DFT results

| formula | space group | case | functional | result | measured |
|---|---|---|---|---|---|
| KScSTe | R3m | - | DFT-r2SCAN | lattice constant a 4.045 Å; lattice constant c 23.24 Å; density 3.686 g/cm³; mean distance to the nearest neighbour 2.861 Å; mean distance from S to its 3 nearest neighbours 2.668 Å | - |
| Th3P4-type Hf3N4 | - | - | DFT-HSE06 | lattice constant a 6.695 Å; density 13.09 g/cm³; mean distance to the nearest neighbour 2.198 Å; shortest distance from Hf to its first shell of neighbours 2.198 Å; longest distance from Hf to its first shell of neighbours 2.447 Å | a = 6.701 Å (Th3P4 type), density = 13.06 g/cm³ (cubic (c-Hf3N4)) |
| Ba4SbICl4 | #8 | ε_[010] = +0.5%, uniaxial | DFT-r2SCAN | lattice constant a 19.12 Å; lattice constant b 4.956 Å; lattice constant c 8.246 Å; density 3.995 g/cm³; mean distance to the nearest neighbour 3.203 Å; shortest distance from Ba to its first shell of neighbours 3.055 Å | - |
| ordered GeS0.2Se0.6Te0.2 | #160 | under an applied pressure of 3 GPa | DFT-r2SCAN | lattice constant a 3.910 Å; lattice constant c 50.19 Å; density 5.695 g/cm³; mean distance to the nearest neighbour 2.638 Å; shortest distance from Se to its first shell of neighbours 2.626 Å; longest distance from Se to its first shell of neighbours 3.002 Å | - |
| FeCr2S4 | #12 | under an applied pressure of 12 GPa | DFT-r2SCAN | lattice constant a 11.29 Å; lattice constant b 3.084 Å; lattice constant c 5.560 Å; density 5.461 g/cm³; mean distance to the nearest neighbour 2.211 Å; shortest distance from Fe to its first shell of neighbours 2.202 Å | FeCr2S4 (C2/m): a = 12.84, b = 3.44, c = 5.94 Å (X-ray diffraction, on the paper's own axes); FeCr2S4 (zolenskyite, C2/m) at ambient pressure: density = 4.09 g/cm³ |
| AlB2-type TaB2 | - | - | DFT-PBEsol | lattice constant a 3.086 Å; lattice constant c 3.285 Å; density 12.42 g/cm³; mean distance to the nearest neighbour 1.995 Å | a = 3.088, c = 3.226 Å (hexagonal), density = 12.6 g/cm³ (298 K) |
| CdGe2 | #166 | - | DFT-r2SCAN | lattice constant a 3.938 Å; lattice constant c 15.06 Å; density 6.347 g/cm³; mean distance to the nearest neighbour 2.687 Å; mean distance from Cd to its 8 nearest neighbours 3.014 Å | - |
| omega-Ti | - | ε_[0001] = -0.75%, uniaxial | DFT-r2SCAN | lattice constant a 4.574 Å; lattice constant c 2.804 Å; density 4.695 g/cm³; mean distance to the nearest neighbour 2.695 Å; shortest distance from Ti to its first shell of neighbours 2.641 Å; longest distance from Ti to its first shell of neighbours 2.990 Å | unstrained Ti (phase not stated): density = 4.51 g/cm³ (100 K); unstrained Ti (ω, P6/mmm): a = 4.63, c = 2.81 Å |
| Rb3TaO8 | #121 | - | DFT-PBEsol | lattice constant a 7.063 Å; lattice constant c 7.962 Å; density 4.727 g/cm³; mean distance to the nearest neighbour 1.868 Å | a = 7.06, c = 8.07 Å (K3CrO8 type) |
| HfRuCoAl | #216 | - | DFT-PBEsol | lattice constant a 6.087 Å; density 10.76 g/cm³; mean distance to the nearest neighbour 2.636 Å | - |
| ordered CdS0.6Te0.4 | #119 | ε_[001] = -2.25%, uniaxial | DFT-HSE06 | lattice constant a 4.413 Å; lattice constant c 29.75 Å; density 5.237 g/cm³; mean distance to the nearest neighbour 2.643 Å; shortest distance from S to its first shell of neighbours 2.570 Å; longest distance from S to its first shell of neighbours 2.584 Å | - |
| ordered Mg0.25Zn0.25Cd0.5Te | #8 | +3% biaxial strain parallel to (010) | DFT-r2SCAN | lattice constant a 15.53 Å; lattice constant b 4.427 Å; lattice constant c 8.108 Å; density 4.989 g/cm³; mean distance to the nearest neighbour 2.773 Å; shortest distance from Cd to its first shell of neighbours 2.842 Å | - |
| SrAu2In | R-3m | - | DFT-r2SCAN | lattice constant a 4.760 Å; lattice constant c 15.50 Å; density 9.771 g/cm³; mean distance to the nearest neighbour 2.937 Å | - |
| ordered Mg0.2Cd0.8S | #160 | -1.2% biaxial strain parallel to (11-20) | DFT-HSE06 | lattice constant a 4.107 Å; lattice constant c 49.97 Å; density 4.279 g/cm³; mean distance to the nearest neighbour 2.504 Å; shortest distance from Cd to its first shell of neighbours 2.528 Å; longest distance from Cd to its first shell of neighbours 2.538 Å | - |
| Co3CuAl2 | #99 | - | DFT-PBEsol | lattice constant a 2.791 Å; lattice constant c 8.752 Å; density 7.168 g/cm³; mean distance to the nearest neighbour 2.425 Å; shortest distance from Cu to its first shell of neighbours 2.469 Å; longest distance from Cu to its first shell of neighbours 3.012 Å | - |
| L12 Fe3Ge | - | ε_[111] = -3%, uniaxial | DFT-r2SCAN | lattice constant a 3.647 Å; density 8.229 g/cm³; mean distance to the nearest neighbour 2.547 Å; shortest distance from Ge to its first shell of neighbours 2.547 Å; longest distance from Ge to its first shell of neighbours 2.611 Å; mean transverse strain 0.707 % | unstrained Fe3Ge (cubic L1_2 (ε1), Pm-3m): a = 3.66 Å |